formula; symmetry; system; experiment; functional; result
WMoSe2Te2; Cm; +2.4% uniaxial strain along [010]; -; DFT-LDA; hole effective mass mh* harmonically averaged over directions 1.191 m_0
Ge4NH4Br; -; 2D sheet; -; GGA-PBEsol; E_form 0.24 eV atom⁻¹
CsCl-type nickel monosilicide; -; -; NiSi (Pnma): volume 12.10 Å³/atom (diffraction); GGA-PBE; cell volume per atom 11.4 A^3/atom
TiGeSi; C2/c, monoclinic; ε_[100] = +1.5%, uniaxial; -; PET-OMAD-S (machine-learned potential); "strain-induced change in total energy 2.450 meV per atom; uniaxial normal stress (compression negative) 3.520 GPa"
CdF2; -; sheet; -; GGA-PBE; calculated minimum direct energy gap 3.804 eV
NbWS2Te2; P-6m2, hexagonal; (0001)-plane biaxial strain: -1.2%; -; rev-vdW-DF2; "N(E) within ~0.2 eV of EF 0.659 states/eV per atom; strain-induced change in total energy 3.170 meV per atom; direction-averaged in-plane stress σip (positive for tension) -2.084 GPa"
Pt2RuNiSi4; Pm, monoclinic; -; -; MACE-MPA-0 (machine-learned potential); frequency of the lowest Γ-point optical mode (negative values denote imaginary frequencies) 71.50 cm-1
Pb5STe4; I4/mmm; -; -; GGA-PBE; electron effective mass 0.19 m_0